Computed values

r²SCAN+rVV10 predicts that AsGa2LiSe2 (space group I-4m2, #119) has a K0 of 50 GPa.
r²SCAN+rVV10 gives O6Y3Zr (space group R-3, #148) a K0 of 156 GPa.
r2SCAN meta-GGA gives fergusonite gadolinium niobate a K0 of 144 GPa. In experiments on GdNbO4 (C2/c), the bulk modulus is 164 GPa (powder, high-pressure X-ray diffraction).
r²SCAN+rVV10 gives ordered Hf0.875Zr0.125O2 (space group P1, #1) a K0 of 227 GPa.
r2SCAN meta-GGA predicts that OsPSc (space group P-62m, #189) has a K0 of 208 GPa.
r²SCAN+U gives SrMnGe2O6 (space group C2/c) a K0 of 102 GPa.
DFT (PBEsol) predicts that Cu5Ge (space group R32) has a K0 of 156 GPa.
r²SCAN+rVV10 predicts that BiSb3S6 (space group P21/m) has a K0 of 34 GPa.
r2SCAN meta-GGA gives Cu2OTi4 (space group Fd-3m, #227) a K0 of 166 GPa.
r2SCAN meta-GGA gives CaFe2O4-type strontium scandate a K0 of 155 GPa.
r2SCAN meta-GGA gives Ni4Pb3Si (space group P2_1/m, #11) a K0 of 59 GPa.
DFT (PBEsol) predicts that N6Ti4Zr (space group Cmcm, #63) has a K0 of 268 GPa.
r2SCAN meta-GGA gives dicalcium manganate (space group I4_1/acd, #142) a K0 of 158 GPa.
r2SCAN meta-GGA predicts that F8Nb2O (space group P2/c, #13) has a K0 of 10 GPa.
r2SCAN meta-GGA predicts that Al2CuV (space group P4/mmm, #123) has a K0 of 125 GPa.
r2SCAN meta-GGA gives Hf3N4Sc (space group C2/m, #12) a K0 of 264 GPa.
r²SCAN+rVV10 gives PbLa5Te4 (space group I4/m) a K0 of 58 GPa.
r²SCAN+U predicts that magnesite (MgCO3) (space group R-3c) has a K0 of 117 GPa. In the lab, it shows a bulk modulus of 117 GPa.
r²SCAN+rVV10 predicts that C3S8 (space group P-1, #2) has a K0 of 14 GPa.
r2SCAN meta-GGA predicts that CNNbSc (space group R3m, #160) has a K0 of 252 GPa.
r2SCAN meta-GGA gives O7P2RbY (space group P2_1/c, #14) a K0 of 35 GPa.
DFT (PBEsol) predicts that BNbO4 (space group I4_1/amd, #141) has a K0 of 273 GPa.
r2SCAN meta-GGA predicts that GaLa12Ni23Rh36 (space group P-6m2, #187) has a K0 of 175 GPa.
r²SCAN+rVV10 predicts that Cd3PdRb (space group R-3m, #166) has a K0 of 40 GPa.